According to DFT (PBE), CsCuI3 (P63/mmc) has a calculated bandgap of 0.00 eV.
According to HSE06@PBE, orthorhombic-I ZrO2 (Pbca) has a calculated minimum direct energy gap of 5.537 eV. In experiments on ZrO2 (monoclinic, P21/c), the smallest direct gap is 5.3 eV (electron energy loss spectroscopy).
At the r2SCAN meta-GGA level, Sc5Al3N8 (P3m1) shows a hole effective mass (harmonic mean over directions) of 0.448 m_e and an energy difference ΔE with respect to the P-6m2 arrangement having 75% dissimilar-atom pairs of -31.82 meV atom⁻¹.
According to PET-OMat-S (machine-learned potential), 10H-zinc sulfide (initial space group P63mc) has a cell volume per atom of 20.2 Å³/atom. In the lab, it shows a volume of 19.76 Å³/atom (10-layer polytype, diffraction).
At the PBE+D3(BJ) level, PbFCl-type bismuth oxybromide (+0.8% isotropic strain within the (001) plane) shows an a-axis lattice constant of 3.968 Å, a unit-cell parameter c of 8.001 Å, a density ρ of 8.038 g/cc, a mean nearest-neighbour distance of 2.628 Å, a minimum distance from Br to its nearest neighbors of 3.193 Å and a longest Br–neighbour distance in the first coordination sphere of 4.029 Å. Experiment gives unstrained BiOBr (PbFCl type, P4/nmm) a = 3.916, c = 8.077 Å. Experiment gives unstrained BiOBr (tetragonal, E0_1 type, P4/nmm) a density of 8.082 g/cm³.
According to rev-vdW-DF2, SnReTe4 (P-6m2) has a cell volume per atom of 28.4 Å³/atom.
According to SevenNet-l3i5 (machine-learned potential), ordered CdS0.25Se0.375Te0.375 (Pmm2) has a cell volume per atom of 27.0 Å³/atom.
According to HSE06@PBE, Cd3TeS2 (Cmc21) (+2.4% [100] uniaxial strain) has a calculated bandgap of 1.70 eV.
At the DFT (PBEsol) level, NbVN2 (Ama2) shows a DOS near EF (about ±0.4 eV) of 0.326 states/eV per atom and a ΔE vs. P-6m2 order of -21.76 meV atom⁻¹.
According to DFT (PBEsol), ZrSn3S8 (R-3m) has a hole effective mass (harmonic mean over directions) of 0.959 m_e.
According to DFT (PBEsol), LaScNb2O8 (I-4) (-3% [001] uniaxial strain) has an average Poisson strain of 0.717 %.
At the HSE06@PBE level, a nanosheet of ZrSnN2Cl2 (in-plane strain: -1%, biaxial) shows a calculated minimum direct energy gap of 2.918 eV.
At the DFT (PBEsol) level, macedonite (lead titanate) (-0.8% [110] uniaxial strain) shows an average Poisson strain of 0.736 %.
According to PET-OMat-S (machine-learned potential), Li3Cu5 (P3m1) has an incompressibility of 71 GPa.
At the r2SCAN meta-GGA level, Al4HfZrC5 (R3m) (+1.5% biaxial strain in the (0001) plane, other dimensions held) shows a calculated bandgap of 0.00 eV.
At the PET-OMAD-S (machine-learned potential) level, vacancy-ordered double perovskite rubidium hexachlorostannate shows a minimum optical phonon frequency ω_min at the Γ point (imaginary modes negative) of 23.49 cm⁻¹.
At the DFT (PBEsol) level, ZnCdSeTe (Pmm2) (+2% uniaxial strain along [010]) shows a cell volume per atom of 28.0 Å³/atom.
At the DFT (PBE) level, Na2PtO2 (Immm) (-2.4% biaxial strain in the (001) plane) shows a longest O–neighbour distance in the first coordination sphere of 2.059 Å and an ε⊥ (normal to the (001) plane) of 1.913 %.
At the HSEsol level, sodium iodide (NaI) (Fm-3m) shows a calculated bandgap of 4.64 eV. Measurements on it find a band gap of 5.8 eV.
At the DFT (PBEsol) level, WGe (P-6m2) (remark: without LO-TO splitting) shows a highest-frequency Γ mode without LO–TO splitting of 285 cm⁻¹.
According to MACE-MPA-0 (machine-learned potential), ordered Rb0.5Li0.5F (C2/c) (+2.4% uniaxial deformation along [100], cell otherwise fixed) has a strain energy of 1.615 meV atom⁻¹ and a uniaxial stress σ (positive in tension) of 1.250 GPa.
According to r2SCANh, rutile titanium dioxide has a calculated minimum direct energy gap of 3.029 eV. In the lab, TiO2 (P42/mnm) shows a smallest direct gap of 3.2 eV (rutile).
At the r2SCAN meta-GGA level, iron palladium (FePd) (Pm-3m) (remark: not the ground state) shows a net spin moment of 1.77 Bohr magnetons per atom. Experiment gives Fe0.5Pd0.5 (alloy, Fm-3m) a saturation moment per atom of 1.586 μB.
At the HSE06@PBE level, strontium selenide (SrSe) (Fm-3m) (shear strain of +1.2% between the [001] and [110] directions) shows a calculated bandgap of 2.98 eV. Measurements on unstrained SrSe (NaCl type, Fm-3m) find an optical gap of 3.73 eV (300 K, absorption edge).